Simulation summary

crystal, space group, system, theory, remark, theoretical smallest direct gap [eV], observed
ordered W0.5Mo0.5Se2, -, "two-dimensional structure, in the WMoS4 lattice", HSE06@PBE, -, 1.900, -
cinnabar-type CdTe, -, -1.5% equibiaxial strain in (0001), r²SCAN0, "doubtful: the step to a band edge, which was taken from another method's bands, may not hold here", 2.064, unstrained CdTe (F-43m): band gap = 1.45 eV (bulk)
TiSn3S8, No. 166, -, HSEsol, -, 1.326, -
ordered CdS0.5Se0.5, No. 156, -, PBE, -, 0.673, -
BaSrZn2O2S2, No. 38, -, r²SCAN+rVV10, -, 3.065, -
Se, No. 152, -2.4% equibiaxial strain in (0001), HSE06@PBE, -, 0.730, unstrained Se (P3221): smallest direct gap = 1.95 eV (at an unstated temperature)
10H-ZnS, -, under an applied pressure of 1.5 GPa, r²SCAN+D3(BJ)-ATM, -, 2.851, "ZnS (zincblende, F-43m) at ambient pressure: band gap = 3.8 eV (direct)"
Cs6OCl4, R-3c, -1% biaxial strain in the (0001) plane, HSE06@PBE, -, 3.377, -
beta-PbF2, -, -2.4% equibiaxial strain in (001), GW (G0W0 from PBE), -, 6.429, "unstrained PbF2 (Fm-3m): band gap = 5.84 eV (298 K, reflectance)"
Bi3SbTe6, -, two-dimensional structure, HSE06@PBE, -, 1.603, -
SnSb2Te4, -, two-dimensional structure, HSE06@PBE, -, 0.978, -
ordered PbS0.5Te0.5, No. 156, -, AM05, -, 1.206, -